Calculated properties

PtCu6 in R-3, no. 148 was studied in HSE06, where its stiffness matrix element C33 equals 244.8 GPa, its stiffness matrix element C44 equals 39.96 GPa, its Poisson's ratio (Voigt–Reuss–Hill average) equals 0.348, its longitudinal sound speed in the polycrystalline material equals 4.381 km/s, its polycrystalline shear wave velocity equals 2.113 km/s and its ΘD (elastic) equals 304.6 K.

ZnGa2Se4 (zinc gallium selenide) in Fd-3m, no. 227 was studied in r2SCAN, where its electron effective mass equals 0.07 m0.

CuPdAu7 in P-31m, no. 162 was studied in PBEsol, where its heat of formation equals 0.0 eV per atom.

Within HSE06+D3(BJ), SiSe (silicon monoselenide) in Imma, no. 74 is found to have a calculated minimum direct band gap of 0.769 eV.

IrB2 (iridium diboride) in Pmmn, no. 59 was studied in HSE06, where its N(E) within ~0.2 eV of EF equals 0.216 states/eV per atom.

Within SevenNet-l3i5 (machine-learned potential), ZrNbCoSi2 in I-4m2, no. 119 is found to have a shear modulus (VRH average) of 48.04 GPa, an isotropic Young's modulus in the Voigt–Reuss–Hill (VRH) scheme of 131.1 GPa, a stiffness matrix element C11 of 196.8 GPa, a stiffness matrix element C12 of 163.7 GPa, a stiffness matrix element C13 of 118.0 GPa and a stiffness matrix element C33 of 256.1 GPa.

C2ZnN2 in I-42d, no. 122 (at 8 GPa) was studied in HSE06+D3, where its cell volume per atom equals 14 Å³/atom.

Y2Cu4As5 in I4/mmm, no. 139 was studied in r2SCAN, where its cell volume per atom equals 18 Å³/atom.

Ta3Co2Ga3 in P-62m was studied in PET-OMat-S (machine-learned potential), where its cell volume per atom equals 15 Å³/atom.

Within SevenNet-l3i5 (machine-learned potential), Zr3IrPdIn3 in P-6 is found to have a stiffness matrix element C44 of 26.33 GPa, a Poisson's ratio (Voigt–Reuss–Hill average) of 0.389, a longitudinal sound speed in the polycrystalline material of 4.044 km/s, a polycrystalline shear wave velocity of 1.724 km/s and a ΘD (elastic) of 210.5 K.

SrCaPt4Sb4 in P4mm, no. 99 (+3% biaxial strain in the (001) plane) was studied in r2SCAN, where its strain along the (001) plane normal equals -3.784 %.

Within r2SCAN+D3(BJ), C3H9ClSi in P21/m, no. 11 (remark: doubtful) is found to have a mh* (harmonic average over directions) of 2.037 m0.

Within PBEsol, BaCr2O5 in Pmmn, no. 59 (+4.5% uniaxial strain along [001]) (remark: doubtful: the result may have an error that comes from the set-up or the analysis) is found to have a largest local spin magnetic moment μ_spin of 1.479 Bohr magnetons.

Within r2SCAN, CaCrBr6 in R-3 is found to have a crystallographic density Dx of 4.121 g/cc, a mean nearest-neighbour distance of 2.549 Å, a c-axis lattice parameter of 17.81 Å and an average first-shell bond length around the Br site of 2.497 Å.

Within WC, Pd2In3 in P-3m1 is found to have a N(E) within ~0.2 eV of EF of 0.298 states/eV per atom.

Mn5B2 in C2/c, no. 15 was studied in PBEsol, where its magnetic moment equals 0.3 μB/atom.

Within r2SCAN, ScMnBr5 in C2/c is found to have a heat of formation of -1.7 eV per atom.

Ti2MnIr2PdAl2 in P-4m2, no. 115 was studied in PET-OMat-S (machine-learned potential), where its heat of formation equals -0.8 eV per atom.

Within TASK, PbGeTeO6 in P312, no. 149 is found to have a calculated VBM–CBM gap of 3.4 eV.

CsMnBr3 in P63/mmc was studied in PBEsol+U (remark: not the ground state; doubtful), where its mh* (harmonic average over directions) equals 0.927 m0.

Within EAM (force field), Zr3Co2Cu in P4/mmm, no. 123 (remark: without LO-TO splitting) is found to have a highest phonon wavenumber at q = 0 (without LO–TO splitting) of 225 1/cm.

C2N2Te3 in Pnma, no. 62 was studied in PBEsol+D3(BJ) (remark: doubtful: it includes the strain energy of another functional's geometry), where its heat of formation equals 0.6 eV per atom.

Within HSE06, MgZn2O3 in P3m1, no. 156 is found to have a calculated minimum direct band gap of 2.808 eV. In experiments on MgZn2O3 (alloy, P63mc), the band gap is 3.99 eV (film, optical transmission).

Sc2Rh4Ag2B in I4/mmm was studied in MACE-MPA-0 (machine-learned potential), where its stiffness matrix element C44 equals 36.69 GPa, its Poisson's ratio (Voigt–Reuss–Hill average) equals 0.359, its longitudinal sound speed in the polycrystalline material equals 4.844 km/s, its polycrystalline shear wave velocity equals 2.271 km/s and its ΘD (elastic) equals 306.8 K.

Ba2In in P-62m, no. 189 was studied in HSE06, where its minimum optical phonon frequency ω_min at the Γ point (imaginary modes negative) equals 32.03 1/cm.

Within HSE06, monoclinic Cu2SiS3 is found to have a shortest bond length from Si to its first coordination sphere of 2.088 Å and a maximum distance from Si to its first-shell neighbors of 2.237 Å.

Within vdW-DF-C09, Rb2PdS2 in Cmc21, no. 36 is found to have a heat of formation of -1.2 eV per atom.

Within OFR2, Mo3Cr2 in P4/mmm, no. 123 (+1.2% uniaxial strain along [001]) is found to have a cell volume per atom of 14 Å³/atom.

Within optB86b-vdW, MoFeGa in Imm2, no. 44 (spins up-up-down) is found to have a magnetic moment of 0.0 μB/atom.

Within LDA, Mo2Re2S7Se in P3m1 (remark: doubtful: it includes the strain energy of another functional's geometry) is found to have a heat of formation of -0.7 eV per atom.

P (phosphorus) in R-3m, no. 166 (at 2 GPa) was studied in HSE06+D3, where its lattice parameter a equals 7.743 Å, its c-axis lattice parameter equals 10.40 Å, its crystallographic density Dx equals 2.286 g/cc, its mean nearest-neighbour distance equals 2.176 Å, its shortest bond length from P to its first coordination sphere equals 2.176 Å and its maximum distance from P to its first-shell neighbors equals 2.176 Å. As measured, P (P4 molecular solid) at ambient pressure has a density of 1.82 g/cm³ (298 K).

Within LDA, Zr4NiGa in P4/mcc (at 6 GPa) is found to have a calculated VBM–CBM gap of 0.0 eV.